Calculated properties

Formula  Symmetry  Case  Functional  Calculated minimum vertical band gap [eV]  expt.
AlB5N6  P3m1  -  HSE06@PBE  6.184  -
monoclinic Nb1 O5 Ta1  P2/m  -  HSE06  4.111  -
monoclinic Cd1 S6 Sn5  Pm  -  r²SCAN  0.906  -
trigonal Pb1 S1 Se1 Zn1  P3m1  -  HSEsol  2.012  -
tetragonal N1 O4 Sc1  I4_1/amd  -  HSE06  5.469  -
monoclinic Mo3 S3 Te5 W1  Pm  under 4 GPa pressure  LDA  0.862  -
tetragonal Na2 O5 Si2  P4/mmm  -  PBE0@PBE  5.224  -
CuGaO2  R-3m  on the lattice of CuInO2  r²SCAN  0.894  unstrained CuGaO2 (Pna21): band gap 1.47 eV (powder, diffuse reflectance absorption edge)
trigonal Ba3 Ga3 Nb1 O14 Si2  P321  +5.4% [1-100]/[0001] shear strain  PBEsol  3.609  -
tetragonal Al1 As1 O4  I-4  under uniaxial strain of -3% in the [001] direction, other dimensions fixed  HSE06@PBE  6.474  -
wurtzite BP  P63mc  at 10 GPa  PBEsol  2.710  BP (F-43m): smallest direct gap 4.25 eV (film, photo- and electroreflectance)
trigonal Cu1 I1  P3m1  (0001) in-plane biaxial strain of -2%  LDA  1.386  unstrained Cu1 I1 (γ, F-43m): band gap 3.1 eV (direct)
monoclinic Hg1 Se1 Te7 Zn7  Pm  [001] axis strained uniaxially by +2%  HSE06@PBE  1.198  -
orthorhombic ordered Hf0.25Ti0.75O2  Cmmm  [010] axis strained uniaxially by -0.75%  HSEsol  3.575  -
trigonal Mg1 S1 Se1 Zn1  P3m1  -  LDA  1.904  -
scheelite-type CaMoO4  I41/a  -  GLLB-SC  5.471  band gap 3.87 eV (powder, optical band gap)